Computed values

Calculations on an Ag_Pt center in SnPtBaGe2 (I4mm) (site fraction 1/5) with r2SCAN yield a lattice constant a of 4.759 Å, a lattice constant c of 10.54 Å, a mean distance from the doped site to its 5 nearest neighbours of 2.726 Å and a change in volume per atom of 1.566 %.

With PET-OMAD-S (machine-learned potential), we obtain for Au5Sn (R32) a volume of 18 Å³/atom. In experiments on it, the volume is 17.88 Å³/atom (diffraction).

With r2SCAN, we obtain for a Sr_Ba center in In3Pd4MgBa2 (C222) (site fraction 1/6) a substitution energy of 0.0 eV.

Calculations on TaZr4Hf3N8 (P3m1) with PET-OMat-S (machine-learned potential) yield an energy of formation of -1.7 eV/atom.

Calculations on a neutral Co_Ga center (9-fold site) in Ga4Co2Zr3 (P-6) (27-atom cell, chemical potentials of the pure elements) with MACE-MPA-0 (machine-learned potential) yield a defect formation energy of 0.4 eV.

Calculations on a Pb_Sb center (site 2 of 3) in a sheet of BiSb3SeTe5 (site fraction 1/6) with r2SCAN (remark: doubtful) yield a work function of 5.2 eV.

With PBEsol, we obtain for a Mn_Cu center in CoCu2Sr2O2Se2 (I4/mmm) (site fraction 1/8) a lattice constant a of 3.871 Å, a lattice constant c of 19.52 Å, a mean distance from the doped site to its 8 nearest neighbours of 2.635 Å and a change in volume per atom of 1.535 %.

With PBEsol, we obtain for Pt2ZrHf (P4mm) a bulk modulus of 125 GPa.

Calculations on Ga2Rh3Ca (P6/mmm) with HISS yield a density of states within about 0.4 eV of the Fermi level of 0.369 states/eV per atom.

Calculations on Ti3ZrN4 (Cmmm) with WC yield a density of states within about 0.4 eV of the Fermi level of 0.423 states/eV per atom.

Calculations on a Si_As center (site 1 of 3) in PtCaAs (I41md) (16.7% Si doping) with LDA yield a density of states within about 0.4 eV of the Fermi level of 0.431 states/eV per atom.

With r2SCAN+D3(BJ)-ATM, we obtain for a (101)-oriented surface of Ru2CsAs2 (I4/mmm) (d_slab = 15.5 Å) a density of states within about 0.2 eV of the Fermi level of 0.648 states/eV per atom.